First-principles data

| compound | space group | case | method | remark | result | measured |
|---|---|---|---|---|---|---|
| AuScO3 | Cmmm | neutral vacant Sc site (VSc), 30-atom cell | HSE06 | doubtful | calculated largest gap near E_F 0.673 eV | - |
| Cu4NiPtCo2 | P3m1 | (11-20) slab, 5.1 Å film | PBEsol | - | surface energy 2.12 J/m2 | - |
| MoCrAs2 | Pmc2_1 | - | HSE06 | - | calculated bandgap 0.00 eV | - |
| GaAl3P4 | Pmm2 | - | r2SCAN | - | calculated largest gap near E_F 1.913 eV; calculated energy separation between the highest filled and lowest empty states 1.913 eV | - |
| Nb3Ti4 | P2_1/m | neutral vacant Nb site (VNb) (site 2 of 3), 28-atom cell | PBEsol | - | DOS within ~0.4 eV of E_F 1.495 states/eV per atom | - |
| AlZnZr2 | I4/mmm | (100) slab, 8.6 Å film | r2SCAN | - | surface energy 1.66 J/m2 | - |
| indium zinc sulfide | P6_3mc | - | HSE06 | - | calculated minimum direct band gap 1.041 eV | band gap 2.4 eV (hexagonal, powder, UV-vis diffuse reflectance) |
| zirconium monogermanide | Cmcm | (010) slab, 20.1 Å film | PBEsol | - | DOS within ~0.2 eV of E_F 0.519 states/eV per atom | - |
| Sn2Pd4ScMg | R-3m | neutral Mg-on-Sc antisite (MgSc), 32-atom cell | GAM | - | DOS within ~0.4 eV of E_F 0.422 states/eV per atom | - |
| Mo2W2V7 | C2/m | (001) slab, 11.4 Å film | r2SCAN | - | surface energy 3.06 J/m2 | - |
| AgPtRh | P4/nmm | Ni substitutional on Pt (NiPt), 25% Ni | HSE06 | - | DOS within ~0.4 eV of E_F 0.618 states/eV per atom | - |
| ordered W0.5Mo0.5STe | P2/m | freestanding sheet, 3 layers | SCAN+rVV10 | doubtful | valence band maximum below the vacuum level 3.91 eV | - |
| AuMgBa | P-6m2 | K substitutional on Ba (KBa), 1 in 8 | optB88-vdW | - | DOS within ~0.4 eV of E_F 0.658 states/eV per atom | - |
| Ag2ZnCl4 | I-4 | neutral Ag vacancy (site 1 of 2), 35-atom cell | r2SCAN | - | mean outward NN displacement Δr around the defect -0.028 Å; displacement d_max of the most displaced host atom 0.646 Å | - |
| Mg6La3Zn3AsP8 | P321 | far pair | PBEsol | doubtful: the cell, or its vacuum, may be too small for this result | pair binding energy (negative = bound) -0.005 eV | - |
| TeSO4 | Cc | N substitutional on O (NO) (site 2 of 4), 1 in 16 | PBEsol | - | total spin moment per cell 1 Bohr magnetons; maximum spin magnetic moment on a single atom 0.174 Bohr magnetons | - |
| Pb6S5Se | P-3m1 | N substituting for S (site 2 of 3), 1 in 15 | N12 | doubtful: the moment doesn't fit the electron count, so bands are partly filled on this k-mesh | total spin moment per cell 0.733 Bohr magnetons; maximum spin magnetic moment on a single atom 0.102 Bohr magnetons | - |
| HgZn7S6Se2 | P3m1 | - | r2SCAN | - | a 3.894 Å; cell length c 25.67 Å | - |
| ordered Sc0.2In0.6Al0.2N | Imm2 | - | r2SCAN | - | mean atomic volume 14.2 Å³ per atom | - |
| Au5Cr | Cmmm | Mo substitutional on Cr (MoCr), 1 in 4 | r2SCAN | - | a 4.184 Å; b 12.23 Å; cell length c 4.058 Å; average nearest-neighbor distance at the 12-coordinate dopant site 2.894 Å; volume change per atom 0.648 % | - |
| CuPtRhNb | I-4m2 | (100) slab, 7.8 Å film | HSE06 | - | calculated bandgap 0.00 eV | - |
| PtRuTa2 | I4/mmm | (100) slab, 8.1 Å film | HISS+SOC | - | WF 4.64 eV | - |
| WTi3 | Cmcm | neutral vacant Ti site (VTi) (14-fold site), 32-atom cell | r2SCAN+rVV10 | - | DOS within ~0.4 eV of E_F 1.373 states/eV per atom | - |
| NiCeAs | P-6m2 | Si substitutional on As (SiAs), 1 in 8 | HSE06 | - | DOS within ~0.4 eV of E_F 0.274 states/eV per atom; spin polarisation near the Fermi level 12.36 %; total spin moment per cell 7.992 Bohr magnetons; maximum spin magnetic moment on a single atom 0.981 Bohr magnetons | - |